Simulation summary

Within PBEsol+D3, a neutral zinc monovacancy in Hg2Zn2OF6 (Fd-3m) (44-atom simulation cell) is found to have a net spin moment of the cell of 1.939 μB and a largest spin moment on one atom of 0.344 μB.
Ba4SbAsH2 (Imma) was studied in HSE06, where its volume equals 30.4 Å³/atom.
The (110) surface of La2O (P4/mmm) (7.7 Å film) was studied in r2SCAN, where its calculated band gap equals 0.00 eV.
A neutral phosphorus monovacancy (4-fold site) in SrMg5P4 (P-3m1) (40-atom simulation cell) was studied in r2SCAN (remark: doubtful: the k-mesh, or the interpolation on it, may be too coarse), where its net spin moment of the cell equals 0.999 μB and its largest spin moment on one atom equals 0.049 μB.
Within r2SCAN, a lithium substitutional on platinum in L12 PtNi3 (Pm-3m) (1 out of 8) is found to have a density of states within about 0.4 eV of the Fermi level of 1.009 states/eV per atom, a spin polarisation near the Fermi level of -66.64 %, a net spin moment of the cell of 20.89 μB and a largest spin moment on one atom of 0.804 μB.
Within HSE06, the (100) face of PbSbO2I (Cmcm) (d_slab = 5.7 Å) is found to have a calculated band gap of 2.43 eV. As measured, bulk PbSbO2I (alloy, I4/mmm) has a band gap of 2.48 eV (UV/Vis diffuse reflectance).
A (100) film of ZrVSb (about 8 Å thick (on the ordered crystal's own axes), with As for the outermost Sb) was studied in PBEsol, where its magnetic moment equals 0.02 μB/atom.
The (110) surface of Mg4HfAg5 (P4/mmm) (9.0 Å film) was studied in SevenNet-l3i5 (machine-learned potential), where its surface energy equals 0.79 J/m2.
Within HSE06, Y2Sc2AlN5 (C2/m) is found to have a calculated smallest direct gap of 2.206 eV.
Within r2SCAN, the (001) surface of FeCu8 (I4/mmm) (5.3 Å film) (remark: not the ground state) is found to have a surface energy of 1.76 J/m2.
Within PET-MAD-S 1.6 (machine-learned potential), Li2MgZrS4 (P2/m) is found to have an elastic Debye temperature of 442.5 K.
A neutral palladium-on-strontium antisite defect (20-fold site) in SrPd2Zn (C2/m) (36-atom host supercell, chemical potentials taken from the elemental phases) was studied in r2SCAN+SOC (remark: doubtful: it includes the strain energy of another functional's geometry), where its formation energy equals 1.52 eV.
Within r2SCAN, the (110) face of Pt2Cu3 (P4_2/m) (d_slab = 8.2 Å) is found to have a surface energy of 2.03 J/m2.
Hf3TaN4 (Pmm2) was studied in MS-B86bl, where its density of states within about 0.4 eV of the Fermi level equals 0.309 states/eV per atom.
Within MACE-MPA-0 (machine-learned potential), MnAg3Se4 (I-42m) is found to have a shear modulus (Hill average) of 9.53 GPa, a Young's modulus (Hill average) of 26.85 GPa, an elastic constant C11 of 57.08 GPa, an elastic constant C12 of 46.04 GPa, an elastic constant C13 of 43.72 GPa and an elastic constant C33 of 56.33 GPa.
Within PET-MAD-S 1.6 (machine-learned potential), TlAgSnFCl5 (Imm2) is found to have a formation energy of -1.24 eV/atom.
The (110) face of ordered Sr0.5Ca1.5Zn (P4mm) (d_slab = 5.3 Å) was studied in HSE06 (remark: doubtful), where its density of states within about 0.2 eV of the Fermi level equals 0.903 states/eV per atom.
Within r2SCAN, the (110) face of ordered Hg0.5Zn0.5Se (I-42d) (d_slab = 10.4 Å) is found to have a surface energy of 0.30 J/m2.
The (110) face of Ti2MoPd (Fm-3m) (d_slab = 11.0 Å) was studied in HSE06, where its calculated band gap equals 0.00 eV.
Within PBEsol, CdSn5Se6 (C2/m) is found to have a volume of 25.8 Å³/atom.
Within optB88-vdW, La2PdCuGe2 (P-6m2) (remark: doubtful: it includes the strain energy of another functional's geometry) is found to have a formation energy of -0.79 eV/atom.
Within PBEsol+DMFT, Mn5Co6Ge (Immm) is found to have a largest lasting moment of a d shell in the paramagnet of 3.344 μB and a largest instantaneous moment of a d shell of 3.546 μB.
La3AgAl3Ge2 (P31m) was studied in rMS-RPBEl, where its density of states within about 0.4 eV of the Fermi level equals 0.440 states/eV per atom.
The (010) face of Nb3AsP2 (Fdd2) (d_slab = 7.1 Å) was studied in BEEF-vdW, where its calculated band gap equals 0.00 eV.